Calculated properties

Q: What does DFT-r2SCAN give for Rb₂TaSBr₅ in No. 107?
A: The cell volume per atom is 33 Å^3/atom.

Task: estimate the DFT-HSE06 result for BaAl₂Ga₂O₇ in No. 176 (at 1.5 GPa).
Answer: volume change -0.917 %

Task: estimate the DFT-PBEsol result for Ga₄Al₃P₆As in No. 160 (on the lattice of In4Al3P6As).
Answer: reciprocal of the direction-averaged inverse hole effective mass 0.219 m_e

Task: estimate the MS0 result for CaK₂Se₂ in No. 164 (+1.6% biaxial strain in the (10-10) plane, other dimensions held).
Answer: strain energy per atom 2.266 meV atom⁻¹ and average in-plane stress (tensile positive) 0.765 GPa

Q: What does OFR2 give for Sc₂OsPd in No. 123 (on the lattice of Sc2OsNi) (remark: doubtful)?
A: The average band velocity magnitude at EF is 5.651 10⁵ m/s.

Task: estimate the HSEsol result for Ti₃Br₂Cl₄ in No. 156 (on the lattice of Zr3Br2Cl4).
Answer: theoretical Eg 0.5 eV

Q: What does optB86b-vdW give for PCl₂ in No. 2?
A: The reciprocal of the direction-averaged inverse hole effective mass is 1.335 m_e.

Task: estimate the DFT-HSE06 result for Ti₂PdNiSi₄ in No. 6.
Answer: theoretical Eg 0.0 eV

Task: estimate the PBEsol+DMFT result for diiron boride (Fe₂B) in No. 140 (+2.4% biaxial strain in the (001) plane, other dimensions held).
Answer: largest paramagnetic-state d-shell local moment at long times 1.018 μB, largest unscreened (instantaneous) d-shell local moment 2.008 μB and quasiparticle mass renormalisation 2.383

Q: What does LC-ωPBE give for C₁₄H₁₂CoN₂O₁₀ in No. 2 (at 2 GPa)?
A: The maximum site-projected spin moment is 2.685 μB.

Q: What does rMS-RPBEl give for CaPt3Si2 in P6/mmm?
A: The heat of formation is -0.9 eV atom⁻¹.

Q: What does optB88-vdW give for magnesium thiogallate (MgGa₂S₄) in No. 160?
A: The cell volume per atom is 20 Å^3/atom.
When MgGa2S4 (C2/c) is measured, the volume is 20.81 Å³/atom (diffraction).

Task: estimate the WC result for Co₆PtPd in No. 225.
Answer: net spin moment 1.3 Bohr magnetons per atom

Task: estimate the r²SCAN+D3(BJ) result for MgSn₃O₄ in No. 107.
Answer: electron effective mass 0.33 m_e

Task: estimate the rMS-RPBEl result for Ba₂Co₃Sb₂O₂ in No. 139 (remark: doubtful).
Answer: net spin moment 0.2 Bohr magnetons per atom

Task: estimate the rev-vdW-DF2 result for LaInCdTeSe₂ in No. 6.
Answer: theoretical lowest direct band-gap energy E_dir 1.297 eV